Calculated properties

| formula | space group | system | theory | ionisation energy [eV] | observed |
|---|---|---|---|---|---|
| sinoite (disilicon dinitride oxide) | - | (110) face, 9.4 Å thick layer | HSE | 7.66 | - |
| ottemannite tin sesquisulfide(010) surface | Pnma | 3.8 Å thick layer | HSE06@PBE | 6.41 | Sn2S3 (Pnma): ionisation energy = 4.66 eV (single crystal, XPS valence band edge and secondary electron cutoff) |